Calculated properties

According to DFT (PBEsol), CuBSeS [P-4] (2 + 2 superlattice) has a CBM effective mass of 0.48 mₑ. At the WC level, PbAgLa [P6_3mc, hexagonal] shows an average DOS within approximately ±0.4 eV of the Fermi level of 0.266 states/eV per atom. According to HSEsol, IrSrO3 [Cmcm, orthorhombic] has a net spin moment of 0.20 μB per atom. According to DFT (r2SCAN), GaCdNiCo2CuFe2 [P-4m2, tetragonal] (superlattice with a 2 + 2 repeat) (remark: doubtful: it includes the strain energy of another functional's geometry) has a ΔEf of 0.03 eV per atom. At the hybrid DFT (HSE06) level, Au2Ti [P6/mmm, hexagonal] shows an average DOS within approximately ±0.4 eV of the Fermi level of 0.526 states/eV per atom. At the hybrid DFT (HSE06) level, Nb2MgC [R-3m, rhombohedral] shows a ΔEf of -0.38 eV per atom. At the DFT (LDA) level, Cu3YAs2 [P-3m1, trigonal] shows an average DOS within approximately ±0.4 eV of the Fermi level of 0.121 states/eV per atom. At the DFT (PBEsol) level, YLuBi2O8 [C2] (1 + 1 superlattice) shows a V/N of 12.8 Å3/atom. At the PET-OMat-S (machine-learned potential) level, SnBaN2 [I-42d, tetragonal] shows a ΔEf of -0.31 eV per atom. According to WC, ordered Y3Zn0.5Cd0.5N [P4/mmm, tetragonal] (superlattice with a 1 + 1 repeat) (remark: doubtful: it includes the strain energy of another functional's geometry) has a ΔEf of -0.89 eV per atom. At the PET-OMat-S (machine-learned potential) level, TaVMo2Mn2Ge2 [P-4m2] (2 + 2 superlattice) shows a V/N of 14.4 Å3/atom. According to hybrid DFT (HSE06), AlB2-type CaSi2 [P6/mmm, hexagonal] has a ΔEf of -0.25 eV per atom. Experiment gives CaSi2 (6-layer polytype, R-3m) a formation enthalpy of -113.4 kJ/mol (powder, 298 K, Knudsen effusion mass spectrometry and microbalance). At the MS2 level, IrNbSi [F-43m, cubic] shows a CBM effective mass of 0.22 mₑ. According to hybrid DFT (HSE06), TaSi [Pnma, orthorhombic] has a theoretical bandgap energy of 0.00 eV. At the SOGGA level, Pd3Ta [Pmmn, orthorhombic] shows an average DOS within approximately ±0.4 eV of the Fermi level of 0.513 states/eV per atom. At the PET-OMAD-S (machine-learned potential) level, orthorhombic Cu2GeSe3 shows a ΔEf of -0.23 eV per atom. Experiment gives it a formation enthalpy of -173.9 kJ/mol (298 K, EMF).